Calculated properties

Crystal; Symmetry; Case; Functional; Remark; Result; observed
tetragonal Cu2SrGeS4; No. 121; -; GGA-PBEsol; -; computed energy gap 0.75 eV; Cu2SrGeS4 (trigonal): band gap 2.8 eV
NbIr8; I4/mmm; -; GFN1-xTB (tight binding); -; "elastic stiffness constant C44 98.89 GPa; polycrystalline Poisson's ratio ν (Hill average) 0.281; polycrystalline longitudinal sound velocity 4.140 km/s; v_t (polycrystal) 2.286 km/s; Debye characteristic temperature from elastic data 306.7 K"; -
MnSe; Cmcm; -; r²SCAN; not the ground state; V/N 20.7 A^3/atom; MnSe (P63mc): volume 24.70 Å³/atom (diffraction)
Hf2VNiSi4; Pmm2; -; PET-OMat-S (machine-learned potential); "doubtful: it relaxed to a cell whose proportions differ from the given one's by over 8%; without LO-TO splitting"; highest phonon wavenumber at q = 0 (without LO–TO splitting) 432 cm-1; -
orthorhombic lead tin telluride (Pb3SnTe4); No. 65; -; MACE-MPA-0 (machine-learned potential); -; B_0 38 GPa; -
CsSrBi; P4/nmm; at 3 GPa; HLE16; -; conduction-band effective mass 0.26 m0; -
monoclinic Pd-Ni-Ag-In compound PdNi2AgIn6; No. 6; -; LDA; -; density of states N(E) averaged over approximately E_F ± 0.2 eV 0.274 states/eV per atom; -
Co5Al7; Amm2; -; EAM (force field); -; B_0 90 GPa; -
SrPbZn2O2S2; P3m1; -1.2% uniaxial strain along [11-20]; DD-r²SCANH; -; "computed minimum direct energy gap 3.807 eV; median optical transition energy E_med 7.521 eV"; -
triclinic C6H8Br4Hg2N2; No. 2; -; optB88-vdW; doubtful; hole eff. mass (directional harmonic avg.) 1.257 m0; -
orthorhombic Pb3SnSe3Te; No. 38; -3% (001) biaxial strain, out-of-plane dimension fixed; GGA-PBEsol; -; "E_strain 22.05 meV/atom; mean in-plane stress σ_∥ (positive = tensile) -4.324 GPa"; -
tetragonal Ba2NiPtRu2Ge4; No. 115; (001)-plane biaxial strain: +1.5%; PET-MAD-S 1.6 (machine-learned potential); -; "E_strain 3.366 meV/atom; mean in-plane stress σ_∥ (positive = tensile) 1.633 GPa"; -
Ge2STe; R3m; +1.5% biaxial strain in the (0001) plane, other dimensions held; optB88-vdW; -; computed minimum direct energy gap 0.917 eV; -
NaPbRhH6; F-43m; -; SCAN; -; hole eff. mass (directional harmonic avg.) 1.006 m0; -
monoclinic NbMo2S3Te2Se; No. 8; -; OFR2; -; computed energy gap 0.00 eV; -
ZrTiO4; Pmmm; +2.4% uniaxial strain along [010]; SevenNet-l3i5 (machine-learned potential); -; V/N 12.3 A^3/atom; -